DFT results

We ran HSE on a neutral oxygen vacancy (site 2 of 4) in CaMnGe2O7 in C2, no. 5 (calculated in a cell of 33 atoms) and found that its computed maximum gap around the Fermi energy is 1.970 eV, its computed energy gap between occupied and unoccupied states is 1.970 eV, its total spin magnetic moment of the cell is 9 Bohr magnetons and its largest on-site spin moment is 3.392 Bohr magnetons. When Mn substituting for Ga (site 1 of 2) in monoclinic Ga2S3 in Cc (1 in 24) is calculated with GGA-PBEsol, the computed maximum gap around the Fermi energy is 0.936 eV and the computed energy gap between occupied and unoccupied states is 0.180 eV. Experimentally, undoped Ga2S3 (monoclinic, Cc) has a band gap of 3.05 eV (single crystal, 300 K, thermoreflectance). When copper replacing manganese (site 2 of 2) in MnSb2Te4 (manganese antimony telluride) in P-1, no. 2 (1-in-4 replacement) is calculated with HSE (remark: not the ground state), the computed maximum gap around the Fermi energy is 0.481 eV, the computed energy gap between occupied and unoccupied states is 0.000 eV, the total spin magnetic moment of the cell is 14 Bohr magnetons and the largest on-site spin moment is 4.377 Bohr magnetons. When a neutral Zn-on-Ga antisite (site 5 of 6) in ZnGa6SnN8 in Pm (32-atom cell) is calculated with LDA, the computed maximum gap around the Fermi energy is 1.171 eV and the computed energy gap between occupied and unoccupied states is 0.000 eV. When tellurium replacing phosphorus in Cs2PSe5 in P-1, no. 2 (1-in-4 replacement) is calculated with HSE, the computed maximum gap around the Fermi energy is 1.264 eV, the computed energy gap between occupied and unoccupied states is 0.927 eV, the total spin magnetic moment of the cell is 1 Bohr magnetons and the largest on-site spin moment is 0.274 Bohr magnetons. We ran MVS on ordered Mg0.25Zn0.75Se0.25Te0.75 in Pmm2, no. 25 and found that its computed maximum gap around the Fermi energy is 2.703 eV and its computed energy gap between occupied and unoccupied states is 2.703 eV. When antimony replacing selenium in BeSe (beryllium selenide) in P4/nmm, no. 129 (1-in-16 replacement) is calculated with r2SCAN+D4, the computed maximum gap around the Fermi energy is 2.290 eV and the computed energy gap between occupied and unoccupied states is 0.000 eV. Measurements on undoped BeSe (F-43m) find a band gap of 4.0 eV. When a neutral oxygen vacancy in Na2Pd3O4 in Immm, no. 71 (calculated in a cell of 36 atoms) is calculated with OFR2, the computed maximum gap around the Fermi energy is 0.272 eV and the computed energy gap between occupied and unoccupied states is 0.272 eV. When Ba2GeO2Te2 in P2_1/m, no. 11 is calculated with HSE, the computed maximum gap around the Fermi energy is 1.772 eV and the computed energy gap between occupied and unoccupied states is 1.772 eV. We ran DD-RSH-CAM on antimony replacing bismuth in KLi6BiO6 in R-3m, no. 166 (1-in-4 replacement) and found that its computed maximum gap around the Fermi energy is 4.808 eV and its computed energy gap between occupied and unoccupied states is 4.808 eV. When ordered In0.5Ga0.5Se in P-6m2, no. 187 is calculated with HSE06+D3(BJ), the computed maximum gap around the Fermi energy is 1.232 eV and the computed energy gap between occupied and unoccupied states is 1.232 eV. When GeS2 (germanium disulphide) in P4_2/nmc, no. 137 is calculated with DD-r2SCANH, the computed maximum gap around the Fermi energy is 2.748 eV and the computed energy gap between occupied and unoccupied states is 2.748 eV. In the lab, GeS2 (amorphous) shows an optical gap of 3.07 eV (298 K, Tauc gap). When germanium replacing aluminum in K3AlO3 in C2/m, no. 12 (1-in-4 replacement) is calculated with DD-r2SCANH, the computed maximum gap around the Fermi energy is 3.124 eV, the computed energy gap between occupied and unoccupied states is 2.918 eV, the total spin magnetic moment of the cell is 1 Bohr magnetons and the largest on-site spin moment is 0.134 Bohr magnetons. When selenium replacing oxygen (site 3 of 3) in Ca2Al2O5 (C2A) in Ima2, no. 46 (1-in-20 replacement) is calculated with DD-PBE0, the computed maximum gap around the Fermi energy is 6.232 eV and the computed energy gap between occupied and unoccupied states is 6.232 eV. We ran HSE on silicon replacing indium in ordered In0.25Al0.75As in P3m1, no. 156 (1-in-4 replacement) and found that its computed maximum gap around the Fermi energy is 1.443 eV and its computed energy gap between occupied and unoccupied states is 0.000 eV. When Ag2HgBr2I2 in C2, no. 5 is calculated with r²SCAN, the computed maximum gap around the Fermi energy is 1.505 eV and the computed energy gap between occupied and unoccupied states is 1.505 eV.